DFT results

## ZrW₃S₆Te₂ (space group Imm2), uniaxial strain ε = -1% along [001]
rVV10 results
computed Eg: 0.00 eV

## Sn₄Ir₆Pd (space group P3m1)
r²SCAN results
computed Eg: 0.00 eV

## TaAs (space group I41md)
SOGGA results
computed Eg: 0.00 eV

## Ge2MgS2Te (space group P-3m1)
HSE results
computed Eg: 0.94 eV

## NbTiN (space group P4/nmm)
GGA-PBEsol results
computed Eg: 0.00 eV

## Ti₂LaLiO₆ (space group Amm2)
mBJ results
computed Eg: 3.31 eV

## Sn₅CdO₆, two-dimensional structure, in-plane strain: +1.6%, biaxial
r²SCAN results
computed Eg: 1.91 eV

## uranium trialuminide (space group Pm3̄m), uniaxial strain ε = +2.25% along [001]
HSEsol results
remark: not the ground state
computed Eg: 0.00 eV
measured: unstrained UAl3 (Pm-3m): band gap = 0 eV (a metal, no gap)